First-principles data

compound; symmetry; method; remark; result; experiment
CaTe2O5; P2_1/c; PBEsol; -; "lattice constant a 9.403 Å; lattice parameter b 5.693 Å; lattice constant c 11.032 Å; lattice parameter β 114.88 deg"; -
NiCO3; R-3c; r²SCAN; -; "lattice constant a 4.593 Å; lattice constant c 14.640 Å"; a = 4.598, c = 14.723 Å (calcite type, 299 K, X-ray diffraction)
covellite copper monosulfide; P6_3/mmc; vdW-DF2; -; "lattice constant a 3.932 Å; lattice constant c 17.154 Å"; a = 3.796, c = 16.36 Å (diffraction)
delta-NbNi3; -; HSE06+D3; -; "lattice constant a 4.158 Å; lattice parameter b 4.959 Å; lattice constant c 4.439 Å"; a = 4.26, b = 5.116, c = 4.565 Å (diffraction, on the paper's own axes)
CeIn3; Pm-3m; rev-vdW-DF2; -; lattice constant a 4.678 Å; a = 4.689 Å (Cu3Au type)
PbAlO(BO3); Pnma; rev-vdW-DF2; -; "lattice constant a 6.858 Å; lattice parameter b 5.780 Å; lattice constant c 8.206 Å"; a = 6.921, b = 5.713, c = 8.021 Å (diffraction, on the paper's own axes)
K2Si2O5; Cc; vdW-DF2; -; "lattice constant a 16.595 Å; lattice parameter b 11.433 Å; lattice constant c 10.086 Å; lattice parameter β 115.90 deg"; -
SrSn2Se4; Fdd2; PBEsol; it relaxed far from the starting structure; "lattice constant a 20.851 Å; lattice parameter b 21.068 Å; lattice constant c 14.761 Å"; a = 21.892, b = 21.893, c = 13.547 Å (293 K, diffraction, on the paper's own axes)